Computed values

Formula	Symmetry	Functional	Calculated minimum vertical band gap [eV]	experiment
Ag2BaGeSe4	I-42m	HSE06	1.501	Ag2BaGeSe4 (I222): band gap 1.57 eV (298 K, diffuse reflectance)